Al1 As1 Ni2 (space group Pmn21) (+1.6% biaxial strain in the (001) plane, other dimensions held) was studied in LDA, where its density of states within about 0.2 eV of the Fermi level equals 0.296 states/eV per atom, its energy relative to the unstrained cell equals 7.606 meV/atom and its mean in-plane stress, positive in tension equals 5.786 GPa.

Within r2SCAN, C3 Li2 Sn2 (space group R3m) (at 2 GPa) is found to have a density of states within about 0.2 eV of the Fermi level of 0.298 states/eV per atom.

Within PBE, Mo1 S5 V1 (space group I4mm) (at 2 GPa) is found to have a density of states within about 0.2 eV of the Fermi level of 0.644 states/eV per atom.

Within r2SCAN, L12 Fe3Pt (space group Pm-3m) (+2% biaxial strain in the (001) plane, other dimensions held) is found to have a density of states within about 0.2 eV of the Fermi level of 0.968 states/eV per atom, a mean Fermi velocity of 2.813 10⁵ m/s, a spin polarisation near the Fermi level of -77.01 %, a largest spin moment on one atom of 3.137 μB and a mean in-plane stress, positive in tension of 6.715 GPa. Experimentally, unstrained Fe3Pt (Pm-3m) has an ordered moment of 2.7 μB (for Fe).

MoNi3 (space group Pmmn) (+2.25% shear strain between [010] and [001]) was studied in PBEsol, where its density of states within about 0.2 eV of the Fermi level equals 0.780 states/eV per atom, its energy relative to the unstrained cell equals 1.954 meV/atom and its shear stress equals 2.423 GPa.

Within PBEsol, WNb (space group Cmmm) is found to have a density of states within about 0.2 eV of the Fermi level of 0.607 states/eV per atom, a mean Fermi velocity of 7.685 10⁵ m/s, a shear modulus (Hill average) of 88.28 GPa, a Young's modulus (Hill average) of 237.1 GPa, a Poisson's ratio (Hill average) of 0.343 and a longitudinal speed of sound in a polycrystal of 5.139 km/s.

ReSSe (space group R3m) (on the lattice of HfSSe) was studied in PBEsol, where its density of states within about 0.2 eV of the Fermi level equals 0.557 states/eV per atom and its mean Fermi velocity equals 3.381 10⁵ m/s.

Within MS2, ThCr2B6 (space group Immm) is found to have a density of states within about 0.2 eV of the Fermi level of 0.313 states/eV per atom.

Within LDA, Cu3PS4 (space group Pm) is found to have a density of states within about 0.2 eV of the Fermi level of 0.357 states/eV per atom.

Within r2SCAN, Al2 C1 Mg1 Si1 (space group P3m1) (at 3 GPa) is found to have a density of states within about 0.2 eV of the Fermi level of 0.126 states/eV per atom.

Within PBE, TiMoGe (space group P3m1) is found to have a density of states within about 0.2 eV of the Fermi level of 0.680 states/eV per atom and a mean Fermi velocity of 2.654 10⁵ m/s.

Ge2 Si2 Ta1 V1 (space group C2) was studied in rSCAN, where its density of states within about 0.2 eV of the Fermi level equals 0.421 states/eV per atom.

A sheet of CdNiTiTe4 (+1.5% biaxial strain in its plane) was studied in WC, where its density of states within about 0.2 eV of the Fermi level equals 0.848 states/eV per atom and its largest spin moment on one atom equals 0.003 μB.

Cu6 In1 Sn1 (space group P4/mmm) (+0.5% biaxial strain in the (001) plane) was studied in PBE+D3(BJ), where its density of states within about 0.2 eV of the Fermi level equals 0.292 states/eV per atom and its mean in-plane stress, positive in tension equals 0.866 GPa.

Within r²SCAN+rVV10, CuNiSn2 (space group P-3m1) is found to have a density of states within about 0.2 eV of the Fermi level of 0.382 states/eV per atom and a mean Fermi velocity of 8.849 10⁵ m/s.

ordered HgSe0.5Te0.5 (space group P4/mmm) was studied in r2SCAN, where its density of states within about 0.2 eV of the Fermi level equals 0.488 states/eV per atom and its mean Fermi velocity equals 6.641 10⁵ m/s.

Within WC, hcp Ag (space group P63/mmc) is found to have a density of states within about 0.2 eV of the Fermi level of 0.279 states/eV per atom and a mean Fermi velocity of 13.37 10⁵ m/s.

Al1 Ge4 In1 N2 (space group P-6m2) was studied in PBEsol, where its density of states within about 0.2 eV of the Fermi level equals 0.322 states/eV per atom.

Within r2SCAN, NiAs-type VS (space group P63/mmc) is found to have a density of states within about 0.2 eV of the Fermi level of 0.754 states/eV per atom and a mean Fermi velocity of 3.578 10⁵ m/s.

Ag1 In1 (space group P3m1) was studied in LDA (remark: doubtful: the k-mesh, or the interpolation on it, may be too coarse), where its density of states within about 0.2 eV of the Fermi level equals 0.342 states/eV per atom.

Within PBEsol, Fe1 Pt3 (space group Cmmm) (+3% biaxial strain in the (001) plane) is found to have a density of states within about 0.2 eV of the Fermi level of 1.046 states/eV per atom, a spin polarisation near the Fermi level of -35.08 %, a largest spin moment on one atom of 3.140 μB, an energy relative to the unstrained cell of 34.94 meV/atom and a mean in-plane stress, positive in tension of 12.60 GPa. In experiments on unstrained Fe1 Pt3 (phase not stated), the ordered moment is 3.3 μB (for Fe).

C2 Nb1 Si1 (space group R3m) was studied in TPSS, where its density of states within about 0.2 eV of the Fermi level equals 0.458 states/eV per atom and its mean Fermi velocity equals 3.328 10⁵ m/s.

VSnS4 (space group Cmmm) (at 1 GPa) was studied in AM05, where its density of states within about 0.2 eV of the Fermi level equals 0.449 states/eV per atom, its spin polarisation near the Fermi level equals 59.62 % and its largest spin moment on one atom equals 1.158 μB.

Within r2SCAN, LaMnZn2 (space group P4/mmm) is found to have a density of states within about 0.2 eV of the Fermi level of 0.724 states/eV per atom, a mean Fermi velocity of 4.093 10⁵ m/s, a spin polarisation near the Fermi level of -5.22 % and a largest spin moment on one atom of 3.962 μB.

Within PBEsol, C5 Ti2 V2 W1 (space group R3m) (+2.4% biaxial strain in the (0001) plane, other dimensions held) is found to have a density of states within about 0.2 eV of the Fermi level of 0.365 states/eV per atom.

B2 C1 Ni2 Pr1 (space group I4/mmm) was studied in PBEsol, where its density of states within about 0.2 eV of the Fermi level equals 1.668 states/eV per atom, its spin polarisation near the Fermi level equals 72.45 % and its largest spin moment on one atom equals 1.724 μB.

Ag1 Cu1 O4 (space group Amm2) was studied in r2SCAN, where its density of states within about 0.2 eV of the Fermi level equals 0.666 states/eV per atom.

Re1 Te4 W1 (space group P-6m2) was studied in rev-vdW-DF2, where its density of states within about 0.2 eV of the Fermi level equals 0.577 states/eV per atom, its spin polarisation near the Fermi level equals 16.65 % and its largest spin moment on one atom equals 0.384 μB.

Co3Pt2Ni3 (space group P-4m2) (+1.6% biaxial strain in the (001) plane, other dimensions held) was studied in LDA, where its density of states within about 0.2 eV of the Fermi level equals 1.329 states/eV per atom, its spin polarisation near the Fermi level equals -56.71 %, its largest spin moment on one atom equals 1.672 μB, its energy relative to the unstrained cell equals 9.051 meV/atom and its mean in-plane stress, positive in tension equals 7.978 GPa.

Within PBEsol, Al4 Mo1 (space group Immm) (at 2 GPa) is found to have a density of states within about 0.2 eV of the Fermi level of 0.499 states/eV per atom, a spin polarisation near the Fermi level of -7.18 % and a largest spin moment on one atom of 0.332 μB.

Se4 Sn1 Zr1 (space group C2/m) (-1% uniaxial strain along [001]) was studied in r²SCAN+D3(BJ) (remark: doubtful), where its density of states within about 0.2 eV of the Fermi level equals 0.138 states/eV per atom.

Ca2 Se3 Si2 Te3 (space group Cm) was studied in PBEsol, where its density of states within about 0.2 eV of the Fermi level equals 0.301 states/eV per atom.